Formula  Space group  Case  Theory  Mean atomic volume [Å³/atom]  expt.
orthorhombic copper(II) selenide  -  -  vdW-DF-C09  20  CuSe (P63/mmc): volume = 19.31 Å³/atom (diffraction)
Hf2SeS  Imm2  -  PET-MAD-S 1.6 (machine-learned potential)  18  -
manganese antimonide  Cmcm  -  PW91  21  MnSb (P63/mmc): volume = 21.26 Å³/atom (diffraction)
Si6GeC5  P31m  -1% biaxial strain in the (0001) plane  PBE  12  -